Simulation summary

Measurements on MgTi2O5 (Cmcm) find a formation enthalpy of -2509 kJ/mol (298 K, NIST-JANAF thermochemical tables). According to SevenNet-l3i5 (machine-learned potential), pseudobrookite-type magnesium dititanate has an enthalpy of formation of -3.00 eV per atom.
At the r²SCAN level, GaInO3 (R32) (remark: doubtful: it includes the strain energy of another functional's geometry) shows an enthalpy of formation of -1.90 eV per atom.
At the PET-OMat-S (machine-learned potential) level, Al4As3P (P-43m) shows an enthalpy of formation of -0.51 eV per atom.
According to rev-vdW-DF2, a free-standing 2D crystal of Sn2SeTe (P2_1/m) (1-layer slab) has an enthalpy of formation of -0.23 eV per atom.
At the PBEsol level, MnTiBa2O6 (P4/mmm) (remark: not the ground state) shows an enthalpy of formation of -2.74 eV per atom.
At the r2SCAN+D4 level, Ga5P3As2 (R3m) (remark: doubtful: it includes the strain energy of another functional's geometry) shows an enthalpy of formation of -0.47 eV per atom.
According to LDA, InSc4N5 (I4/m) (remark: doubtful: it includes the strain energy of another functional's geometry) has an enthalpy of formation of -1.81 eV per atom.
According to PBEsol, AgKGeO3 (C2/c) has an enthalpy of formation of -1.31 eV per atom.
According to PBE, Hf5GeN8 (R-3m) has an enthalpy of formation of -1.19 eV per atom.
According to PET-OMAD-S+D3(BJ) (machine-learned potential), GaSc2N3 (I4/mmm) has an enthalpy of formation of -1.54 eV per atom.
According to revPBE, CoCu2 (I4/mmm) (remark: doubtful: it includes the strain energy of another functional's geometry) has an enthalpy of formation of 0.17 eV per atom.
According to SCAN, AgLi2Sb (Cmcm) (remark: doubtful: it includes the strain energy of another functional's geometry) has an enthalpy of formation of -0.45 eV per atom.
According to PET-OMAD-S+D3(BJ) (machine-learned potential), a sheet of CuAlI4 (C2/m) (1 layer) has an enthalpy of formation of -0.60 eV per atom.
At the vdW-DF2 level, ZnMg5O6 (C2/m) (remark: doubtful: it includes the strain energy of another functional's geometry) shows an enthalpy of formation of -2.84 eV per atom.
According to PBE, CsSeO4 (I41/amd) (remark: doubtful: it includes the strain energy of another functional's geometry) has an enthalpy of formation of -0.79 eV per atom.
According to rev-vdW-DF2, ZnTlY3As4 (P-43m) (remark: doubtful: it includes the strain energy of another functional's geometry) has an enthalpy of formation of -0.74 eV per atom.